* B2 RuAl: DFT (PBEsol) calculated band gap 0.00 eV; vs observed: band gap 0 eV (metallic, no gap)
* Zr4TlC2Bi3 [R-3m, rhombohedral]: DFT (r2SCAN) density 8.93 g/cm³, energy above competing phases 23 meV/atom, cohesive energy 5.32 eV/atom, states at Fermi level 0.31 per eV per atom
* B1 MgSe: DFT (r2SCAN) formation energy -1.46 eV per atom; vs observed: formation enthalpy -272 kJ/mol, or -1.41 eV/atom (NaCl type (B1), 298 K)
* TaFeSn [F-43m, cubic]: DFT (r2SCAN) density 10.90 g/cm³, energy above competing phases 117 meV/atom, cohesive energy 5.21 eV/atom, states at Fermi level 0.34 per eV per atom